Computed values

PET-OMat-S (machine-learned potential) predicts that chalcopyrite CuGaS2 (space group No. 122) has an average volume per atom of 19.1 A^3/atom. Experimentally, it has a volume of 18.72 Å³/atom (diffraction).
PET-OMAD-S+D3(BJ) (machine-learned potential) gives SrCa2NSb (space group No. 123) an average volume per atom of 22.8 A^3/atom.
r2SCAN gives ordered ZnS0.5Se0.5 (space group No. 156) (under uniaxial strain of +1.5% in the [0001] direction) an average volume per atom of 21.3 A^3/atom.
SevenNet-l3i5 (machine-learned potential) gives PdMn7 (space group No. 225) ((001) biaxial strain, ε = -2%) an average volume per atom of 11.1 A^3/atom.
AM05 gives orthorhombic OsB2 (space group Pmmn) (+2% biaxial strain in the (001) plane) an average volume per atom of 9.3 A^3/atom. In the lab, unstrained OsB2 (Pmmn) shows a volume of 9.14 Å³/atom (diffraction).
PBEsol+U predicts that Be2Cd2SeTe3 (space group Amm2) has an average volume per atom of 26.3 A^3/atom.
HSE06 predicts that CaCuGa3 (space group No. 22) has an average volume per atom of 18.8 A^3/atom.
r2SCAN+SOC predicts that RhPt5 (space group No. 12) (under uniaxial strain of +3.6% in the [100] direction) has an average volume per atom of 15.2 A^3/atom.
optB86b-vdW predicts that MgPdInSn (space group No. 156) has an average volume per atom of 23.0 A^3/atom.
PET-OMat-S (machine-learned potential) gives SrMgCu2Si2 (space group P-3m1) an average volume per atom of 18.5 A^3/atom.
LDA+U gives MgBeZn2S4 (space group No. 160) an average volume per atom of 17.8 A^3/atom.
PET-MAD-S 1.6 (machine-learned potential) predicts that Al3BP4 (space group No. 25) has an average volume per atom of 18.2 A^3/atom.
PBEsol gives SrNiF6 (space group No. 148) an average volume per atom of 13.5 A^3/atom. In experiments on SrNiF6 (R-3m), the volume is 12.02 Å³/atom (diffraction).
r2SCAN+D3(BJ) predicts that Hf2Au3Rh (space group No. 99) has an average volume per atom of 17.5 A^3/atom.
BEEF-vdW predicts that Sn3Ge4C (space group No. 156) has an average volume per atom of 25.5 A^3/atom.
HSE06 predicts that zircon-type LuVO4 (space group I41/amd) (+0.8% biaxial strain in the (001) plane) has an average volume per atom of 13.0 A^3/atom. When unstrained LuVO4 (I41/amd) is measured, the volume is 12.80 Å³/atom (298 K, diffraction).
LAK predicts that MnS (space group No. 119) has an average volume per atom of 22.3 A^3/atom. When MnS (F-43m) is measured, the volume is 21.95 Å³/atom (diffraction).
PBEsol gives CuInGeS4 (space group No. 82) an average volume per atom of 21.7 A^3/atom.
B3PW91 gives RbTaF6 (space group Fm-3m) an average volume per atom of 27.2 A^3/atom.
HSE06+D3(BJ) gives ordered GaAlTe0.5Se2.5 (space group No. 8) an average volume per atom of 22.8 A^3/atom.
HSE06 predicts that HgPt3Al8 (space group No. 221) has an average volume per atom of 18.0 A^3/atom.
r2SCAN+SOC predicts that ordered NaBa0.5Sr0.5As (space group No. 115) has an average volume per atom of 33.0 A^3/atom.
HSE06 gives Ge (space group No. 12) an average volume per atom of 23.9 A^3/atom. When Ge (Fd-3m) is measured, the volume is 22.64 Å³/atom (298 K, diffraction).
MACE-MPA-0 (machine-learned potential) predicts that Sc2Co2MnRuGe4 (space group C222) (remark: not the ground state) has an average volume per atom of 15.7 A^3/atom.
r2SCAN gives LaRhAl4Si2 (space group No. 123) an average volume per atom of 18.1 A^3/atom.
BEEF-vdW gives TlInZnSiTe4 (space group No. 23) an average volume per atom of 32.6 A^3/atom.
AM05 predicts that wurtzite CdS (space group No. 186) has an average volume per atom of 25.1 A^3/atom. As measured, it has a volume of 25.12 Å³/atom (diffraction).
GFN1-xTB (tight binding) predicts that ordered Al0.8Ga0.2P0.2As0.8 (space group No. 160) has an average volume per atom of 21.9 A^3/atom.
PET-OMat-S (machine-learned potential) gives Cs2KAlCl6 (space group Fm-3m) an average volume per atom of 31.5 A^3/atom.
PBEsol gives Ba2ZrTiN4 (space group P4mm) (+2.4% biaxial strain in the (001) plane) an average volume per atom of 17.1 A^3/atom.
GFN1-xTB (tight binding) predicts that 3R-MoSe2 (under uniaxial strain of +1.5% in the [11-20] direction) has an average volume per atom of 20.4 A^3/atom.
HSE06 gives layered LiMoO2 (space group No. 166) an average volume per atom of 8.8 A^3/atom.